Simulation summary

When perovskite MnVO₃ (Pnma) is calculated with hybrid DFT (HSE06), the computed band gap is 0.84 eV. We ran Boltzmann equation in r2SCAN+U+rVV10 on MnHfCl₆ (P3̄1c) and found that its share of the lattice thermal conductivity that is tunnelling between modes at 300 K by the Boltzmann equation in r2SCAN+U is 10.00 % and its mean width of the phonons, as a share of their frequency, in r2SCAN+U with dispersion forces at 300 K is 3.6 %. When Ca₂AsI (R3̄m) is calculated with r2SCAN+rVV10, the volume is 30.4 Å³/atom. Experiment gives it a volume of 31.10 Å³/atom (diffraction). When Li₂Ni₃F₈ (P4₃32) is calculated with DFT (r2SCAN), the magnetic moment is 0.46 μB/atom. When Sc₃N₂S (P6₃/mmc) is calculated with DFT (r2SCAN), the bulk modulus is 166 GPa. We ran r2SCAN+rVV10 on anorpiment (As₂S₃) (P1̄) and found that its lattice thermal conductivity in its best direction at 300 K by the Boltzmann equation in r2SCAN is 2.03 W/(m K). We ran DFT (r2SCAN) on ZrNbP (Pnma) and found that its formation energy is -1.20 eV/atom. We ran HSE06, on the structure from r2SCAN+rVV10 on AgAl₃As₂Te₂ (P4̄m2) and found that its electronic permittivity in HSE06 is 7.74.